Crystal & Space group & System & experiment & Theory & Volume [Å³/atom] \\
\hline
TiCo & Pm-3m & ε_[111] = -1.2%, uniaxial & - & MEAM (force field) & 12.4 \\
Ca2Ta2O7 & Fd-3m & -1% biaxial strain in the (001) plane & unstrained Ca2Ta2O7 (Fd-3m): volume = 12.67 Å³/atom (diffraction) & HSE06 hybrid DFT & 12.8 \\
PS2 & C2 & - & - & r²SCAN+D3(BJ) & 22.9 \\
ZrSeTe & C2/m & - & - & optB88-vdW & 29.4 \\
BiTiO3 & R-3c & - & - & r2SCAN meta-GGA & 12.1 \\
CuFeS2 & I-4 & ε_[001] = +1.5%, uniaxial & unstrained CuFeS2 (I-42d): volume = 18.22 Å³/atom (diffraction) & DFT (PBEsol) & 17.0 \\
FeCo3Ni2 & Amm2 & - & - & EAM (force field) & 11.1 \\
NbCr3Al2C2 & P3m1 & - & - & DFT (PBEsol) & 11.7 \\
TiMnIrRu & P4_2/mmc & - & - & DFT (PBEsol) & 13.7 \\
In2Ga3Al2P7 & R3m & - & - & MACE-MPA-0 (machine-learned potential) & 22.4 \\
Ta11NbCr4 & Pm-3m & - & - & DFT (PBEsol) & 16.0 \\
Hf3Cr5 & Cmmm & - & - & PET-OMat-S (machine-learned potential) & 16.1 \\
Lu2MoWN6 & R3 & - & - & r2SCAN meta-GGA & 12.2 \\
Hf2TiTe6 & C2/m & (100) in-plane biaxial strain of +1% & - & rev-vdW-DF2 & 30.1 \\
NiTa2H12 & P-1 & - & - & rVV10 & 6.5 \\
RbInI4O12 & C2 & (001) in-plane biaxial strain of +0.5% & - & PET-OMAD-S (machine-learned potential) & 17.0 \\
Hf4CN & Cmmm & - & - & DFT (PBEsol) & 15.5 \\
V2WCr2 & R-3m & - & - & DFT (PBEsol) & 12.7 \\
SrHg4Ge3 & P4/mmm & - & - & r2SCAN meta-GGA & 24.5 \\
RbMnSe2 & I-4m2 & - & - & SCAN+rVV10 & 27.7 \\
monoclinic CoGe & - & - & - & DFT (PBEsol) & 12.8 \\
Zr3V3Ir2 & Pmm2 & - & - & DFT (PBEsol) & 16.2 \\
FeCo2Ga3 & P4/mmm & (001) in-plane biaxial strain of +2% & - & DFT (PBEsol) & 11.7 \\
NbRu5Ge4 & P4/mmm & - & - & DFT (PBEsol) & 13.8 \\
SrZn3Ga & I4mm & - & - & r2SCAN meta-GGA & 20.1 \\
BaPb2 & P-3m1 & - & - & DFT (PBEsol) & 36.3 \\
Y2ScHf3Ir6 & Immm & - & - & rVV10+SOC & 18.7 \\
Hg2SO4 & P2/c & - & volume = 16.59 Å³/atom (295 K, diffraction) & rev-vdW-DF2 & 17.0 \\
Cd3HgSe4 & Pm & -3.6% biaxial strain in the (100) plane & - & DFT (PBEsol) & 27.2 \\
Cu2SnSe2Te & Imm2 & - & - & r2SCAN meta-GGA & 25.0 \\
Ti2Mo5Co & Pmmm & - & - & DFT (PBEsol) & 14.7 \\
Ca2HfMoO6 & Fm-3m & - & - & r2SCAN meta-GGA & 12.8 \\